First-principles data

We ran PBE+D3(BJ) on a neutral missing phosphorus atom (v_P) (site 5 of 6) in trigonal Al5InP6 (P3m1, no. 156) (relative to the pure elements, supercell of 48 atoms) (remark: doubtful: it includes the strain energy of another functional's geometry) and found that its formation energy is 4.16 eV. When tetragonal TiZrSr2O6 (P4/mmm, no. 123) is calculated with rigid-ion Morse (force field), the volume is 13.2 A^3/atom. We ran DFT-LDA on an isolated sheet of monoclinic Pt2Sn2S7Se (Cm, no. 8) (1-layer slab) (remark: doubtful) and found that its E_vac − E_CBM is 5.00 eV. When the (010) facet of orthorhombic TaAgK2S4 (Fddd, no. 70) (film thickness 10.1 Å) is calculated with DFT-LDA, the E_vac − E_CBM is 3.52 eV. We ran DFT (PBE) on the (110) surface of Si2N2O (Cmc21) (18.8 Å film) and found that its ionization energy is 6.85 eV. When a neutral missing tungsten atom (v_W) (next to 6 S) in trigonal MoWSe2S2 (P3m1, no. 156) (36-atom host supercell) is calculated with r2SCAN+rVV10, the mean outward relaxation of the nearest neighbours around the defect is 0.039 Å and the largest displacement of a host atom is 0.327 Å. When a neutral missing sulfur atom (v_S) in wurtzite zinc sulfide (P63mc, no. 186) (biaxially strained by -1% in the (0001) plane, cell of 36 atoms) is calculated with DFT (PBE), the mean outward relaxation of the nearest neighbours around the defect is -0.216 Å and the largest displacement of a host atom is 0.538 Å. When monoclinic InAlGa2O6 (Cm, no. 8) is calculated with DFT (PBE), the enthalpy of mixing ΔH_mix from the Cm end members GaAlO3 and GaInO3 is -21.60 meV/atom. We ran DFT (PBEsol) on the (110) facet of Heusler compound Ru2CrSi (film thickness 6.2 Å) (remark: not the ground state) and found that its WF is 4.75 eV. When a neutral missing cobalt atom (v_Co) in CrCo2Si Heusler alloy (relative to the pure elements, supercell of 32 atoms) is calculated with DFT (PBE) (remark: doubtful: it includes the strain energy of another functional's geometry), the formation energy is 0.42 eV. We ran RPBE on the (110) facet of cubic ZnIrHfCa (F-43m, no. 216) (film thickness 7.0 Å) and found that its calculated band gap is 0.00 eV. We ran HSE06@PBE on the (11-20) facet of trigonal lithium aluminum disulfide (LiAlS2) (P3m1, no. 156) (film thickness 7.5 Å) and found that its E_vac − E_CBM is 3.07 eV. We ran PBE0@PBE on monoclinic AlPN2 (C2/m, no. 12) and found that its calculated band gap is 2.92 eV. We ran DFT (PBE) on a (001) slab of Ta2HfC3 (~10 Å slab cut parallel to {110} of the cubic parent structure, with W occupying the outermost Ta sites) and found that its WF is 4.69 eV. Experimentally, the (110) surface of CdTe (F-43m) has an ionisation energy of 5.78 eV ((110) face). We ran DFT (PBEsol) on the (110) facet of zincblende cadmium telluride (film thickness 9.2 Å) and found that its ionization energy is 5.28 eV. We ran DFT (PBE) on the (010) facet of orthorhombic NiCoGeSi (Pmn21, no. 31) (film thickness 10.6 Å) and found that its surface energy is 2.04 J/m^2. We ran DFT (PBEsol) on CsKTl2O2 (P-1) and found that its calculated band gap is 1.26 eV. When monoclinic PdCo3V3TiSi4 (Pm, no. 6) is calculated with DFT (PBEsol), the electronic density of states near the Fermi level (within about 0.4 eV) is 0.717 states/eV per atom and the enthalpy of mixing ΔH_mix from the Pm end members TiV3Co4Si4 and TiV3Pd4Si4 is 7.962 meV/atom. We ran PET-OMAD-S (machine-learned potential) on trigonal Zn2SSe (P3m1, no. 156) and found that its volume is 20.8 A^3/atom. Experimentally, Cd0.5Zn0.5S0.5Se0.5 (wurtzite, P63mc) has a band gap of 2.45 eV (film, 300 K, optical transmission). We ran HSE06@PBE on the (11-20) surface of CdZnSSe (P3m1) (4.0 Å film) and found that its calculated band gap is 3.54 eV. We ran DFT (PBEsol) on the (110) facet of tetragonal AlCo2Fe3 (P4/mmm, no. 123) (film thickness 5.9 Å) and found that its WF is 4.81 eV. When a neutral missing nitrogen atom (v_N) (next to 3 Si) in rhombohedral Ge3Si3N8 (R3, no. 146) (28-atom host supercell) is calculated with DFT (PBEsol), the calculated widest gap in the density of states around E_F is 1.691 eV and the calculated E_LUMO − E_HOMO is 0.000 eV. We ran DFT (PBEsol) on the (11-20) facet of hexagonal Ba3NaN (P63/mmc, no. 194) (film thickness 8.3 Å) and found that its WF is 2.57 eV. We ran AM05 on the (11-20) facet of hexagonal Cu2ScN2Cl (P-6m2, no. 187) (film thickness 4.8 Å) (remark: doubtful: it includes the strain energy of another functional's geometry) and found that its surface energy is 0.76 J/m^2.